Calculated properties

Formula & Space group & Case & expt. & Functional & Remark & Result \\
\hline
Mo4S6TeSe & - & sheet & - & DFT-HSE06 & doubtful: it includes the strain energy of another functional's geometry & alloy formation energy referenced to the corresponding Mo$_2$S$_3$Se and Mo$_2$S$_3$Te sheets 2.139 meV per atom \\
NbMoS2Se2 & P-6m2 & Sb substituting for Mo, 1 in 4 & - & r2SCAN+rVV10 & doubtful: the cells may differ in a second way, such as a distortion that only some of them made, so their differences needn't come from the stated change & energy of substitution 4.49 eV \\
Pt2Mo-type MoNi2 & Immm & (110) surface, 8.4 Å film & - & DFT-PBEsol & - & WF 5.00 eV \\
SnSiGe$_2$ & I$\bar{4}$2d, #122 & (110) face, slab thickness 6.3 Å, H-passivated & - & DFT (LDA) & - & E$_{surf}$ with the bulk solid and H$_2$ molecules as reference states 0.162 J m⁻² \\
rock-salt PbTe & Fm-3m & (110) surface, 11.4 Å film & - & PET-MAD-S 1.6 (machine-learned potential) & - & surface energy per unit area 0.43 J m⁻² \\
TaMo$_3$ & R$\bar{3}$m, #166 & neutral Ta vacancy, 32-atom supercell & - & DFT-PBEsol & - & density of states within about 0.4 eV of the Fermi energy 0.658 states/eV per atom \\
monoclinic ZrO$_2$ & P2$_1$/c, #14 & - & band gap = 5.5 eV & PBE0@PBE & - & computed E$_{gap}$ 6.31 eV \\
AuAg$_3$ & - & slab model of the (111) surface, ~10 Å thick, outermost Ag replaced by In & - & DFT (LDA) & - & WF 4.30 eV \\
Hf$_2$Zr$_2$CN$_3$ & R3m, #160 & - & - & r2SCAN+rVV10 & - & density of states within about 0.4 eV of the Fermi energy 0.275 states/eV per atom \\
InS & P6$_3$/mmc, #194 & atomically thin sheet, 2-layer stack & - & PBE+D3(BJ) & - & cleavage energy 0.30 J m⁻² \\
HfGeO$_4$ & Cmmm, #65 & neutral Li in an interstitial position, 24-atom supercell, elemental reference states & - & MACE-MPA-0 (machine-learned potential) & - & formation energy -0.96 eV \\
AlBP$_2$ & C2/m, #12 & (100) face, film 11.7 angstroms in thickness & - & DFT-PBEsol & - & average nearest-neighbor distance ⟨d$_{NN}$⟩ 2.006 Å; slab thickness between the outermost nuclei 9.988 Å; min. internuclear distance 1.902 Å \\
BiSb$_3$S$_2$Te$_4$ & Cm, #8 & (010) face, film 8.3 angstroms in thickness & - & r2SCAN+D3(BJ) & - & VBM depth below vacuum 5.10 eV \\
PdAg$_3$ & P$\bar{6}$m2, #187 & (11$\bar{2}$0) face, film 5.6 angstroms in thickness & - & DFT-PBEsol & - & density of states within about 0.2 eV of the Fermi energy 0.463 states/eV per atom \\
Na$_2$TaNbO$_6$ & R3, #146 & - & - & DFT-PBEsol & - & c$_{44}$ 53.54 GPa; maximum phonon frequency at Γ (simulation cell) 920.0 cm⁻¹; ν$_H$ 0.277; polycrystalline longitudinal elastic wave velocity v$_l$ 6.072 km s⁻¹; speed of sound (shear waves, polycrystal) 3.371 km s⁻¹; elastic-constant Debye temperature T$_D$ 489.9 K \\
MnP-type CrP & - & (100) face, film 7.9 angstroms in thickness & - & DFT-PBE & doubtful: it includes the strain energy of another functional's geometry & surface energy per unit area 2.53 J m⁻² \\
InGaSe$_3$ & R3c, #161 & (11$\bar{2}$0) face, film 13.6 angstroms in thickness & - & DFT-PBE & - & surface energy per unit area -0.19 J m⁻² \\
FeSn2 & I4/mcm & (101) surface, 10.2 Å film & - & WC & not the ground state & WF 4.23 eV \\
alpha-SnSe & Pnma & - & smallest direct gap = 1.05 eV (orthorhombic layered Pmcn, 300 K, polarised white-light reflection/transmission) & HSE06@PBE & - & computed lowest direct bandgap 1.148 eV \\
Al$_8$P$_4$Sb$_3$As & R3m, #160 & - & - & SevenNet-l3i5 (machine-learned potential) & - & polycrystalline shear modulus in the Voigt-Reuss-Hill approximation 29.48 GPa; aggregate Young's modulus Y (VRH) 76.02 GPa; c$_{11}$ 102.5 GPa; c$_{12}$ 39.27 GPa; c$_{13}$ 37.59 GPa; c$_{33}$ 106.9 GPa \\
Ta$_3$Ge$_5$Si & C2, #5 & neutral Ge vacancy (next to 5 Ge and 5 Ta), 27-atom supercell & - & DFT-PBE & - & mean outward relaxation of the nearest neighbours around the defect -0.042 Å; displacement d$_{max}$ of the most displaced host atom 0.193 Å \\
Ti4C2TeSe3 & Amm2 & - & - & rev-vdW-DF2 & - & calculated density 4.739 g cm⁻³; average nearest-neighbor distance ⟨d$_{NN}$⟩ 2.314 Å; lattice parameter a 5.817 Å; lattice constant b 5.813 Å; unit-cell edge length c 12.02 Å; Te–neighbour distance averaged over the 4 closest atoms 2.881 Å \\
Co$_2$NiSi$_6$ & C2/m, #12 & - & - & DFT-r2SCAN & - & density of states within about 0.4 eV of the Fermi energy 0.215 states/eV per atom \\
ZrTa$_2$C$_3$ & Pmmn, #59 & (010) face, film 9.1 angstroms in thickness & - & DFT-PBE & - & average nearest-neighbor distance ⟨d$_{NN}$⟩ 2.179 Å; slab thickness between the outermost nuclei 6.979 Å; min. internuclear distance 2.053 Å \\
CsCl & - & slab model of the (001) surface, ~14 Å thick, outermost Cs replaced by Rb & - & DFT-HSE06 & - & electron affinity χ 1.12 eV \\
CaFeCoAs2 & I-4m2 & (100) surface, 5.8 Å film & - & DFT-PBE & doubtful: the cell's symmetry or starting geometry may have kept it from a lower structure & surface energy per unit area 1.36 J m⁻² \\
TiMoSe$_4$ & P$\bar{6}$m2, #187 & - & - & DFT (LDA) & - & density of states within about 0.4 eV of the Fermi energy 0.309 states/eV per atom \\
3R-MoSe$_2$ & - & atomically thin sheet, number of layers: 1 & - & rev-vdW-DF2 & - & VBM depth below vacuum 5.44 eV \\
Si$_8$Ge$_3$C & Pm, #6 & - & - & DFT-PBEsol & - & mean C NN distance 1.916 Å; mean Ge NN distance 2.135 Å \\
ZrPbO$_4$ & I4$_1$/amd, #141 & - & - & DFT-PBE & - & mean atomic volume 14.4 Å³ per atom \\
TaWSSe$_3$ & P3m1, #156 & neutral native Se interstitial, 24-atom supercell, elemental reference states & - & MS2 & doubtful: it includes the strain energy of another functional's geometry & formation energy 2.78 eV \\
CrNbO$_4$ & I$\bar{4}$m2, #119 & - & - & DFT-PBEsol & - & net magnetic moment μ 0.49 Bohr magnetons per atom \\